formula; space group; system; functional; remark; result; lab value
indium pyrosilicate (In2Si2O7); C2/m; -4.5% biaxial (010) strain at constant perpendicular cell length; HSE; -; "calculated direct gap Eg,dir 5.438 eV; strain energy 68.95 meV per atom; average in-plane stress (tensile positive) -21.93 GPa"; -
CdGa2SnAs4; I-42m; -; r²SCAN; -; calculated direct gap Eg,dir 0.196 eV; -
magnesium boronitride (Mg3BN3); P4/mmm; (001)-plane biaxial strain: +2%; HSE; -; "calculated direct gap Eg,dir 1.366 eV; median optical excitation energy 8.923 eV; strain energy 7.093 meV per atom; average in-plane stress (tensile positive) 5.333 GPa"; -
β-acetonitrile (ethanenitrile); -; -; M06; -; calculated direct gap Eg,dir 9.169 eV; -
epsilon-oxygen; C2/m; at 6 GPa; HSE06+D3(BJ); -; calculated direct gap Eg,dir 1.658 eV; -
MgNbFeAl; F-43m; -; PBE0; -; calculated direct gap Eg,dir 2.240 eV; -
selenious anhydride (SeO2); P2_12_12_1; strained +3.6% in shear between [100] and [001]; HSE06+D3; -; "calculated direct gap Eg,dir 4.801 eV; harmonic mean of the directional hole effective masses 5.868 m_0; strain energy 0.969 meV per atom; τ 0.532 GPa"; -
CdAlSbS; R3m; -; r²SCAN+SOC; -; calculated direct gap Eg,dir 0.456 eV; -
langasite-type La3Ga5SnO14; -; (0001)-plane biaxial strain: -2%; HSE; -; "calculated direct gap Eg,dir 5.367 eV; strain energy 8.352 meV per atom; average in-plane stress (tensile positive) -4.580 GPa"; unstrained La3Ga5SnO14 (P321): band gap = 4.6 eV (UV-vis absorption edge)
AuAgCl6; P312; (0001)-plane biaxial strain: +2.25%; PBEsol0; doubtful; calculated direct gap Eg,dir 1.939 eV; -
ordered BiInTe1.5S1.5; Pm; -; sX-LDA; -; calculated direct gap Eg,dir 0.888 eV; -
gallium orthovanadate (GaVO4); P2/c; using the GaTaO4 cell parameters; RS-DDH; -; "calculated direct gap Eg,dir 2.580 eV; median optical excitation energy 5.537 eV"; -
ordered Mg0.4Cd0.6S0.6Te0.4; R3m; -; HSE; -; calculated direct gap Eg,dir 1.032 eV; -
PbSn2Mg2Te5; I4mm; +1% uniaxial strain along [110]; M06-SX; -; calculated direct gap Eg,dir 1.011 eV; -
TlF; Fm-3m; -; HSE; -; calculated direct gap Eg,dir 2.985 eV; -
RbLaO2; R-3m; -; PBEsol0; -; calculated direct gap Eg,dir 5.483 eV; -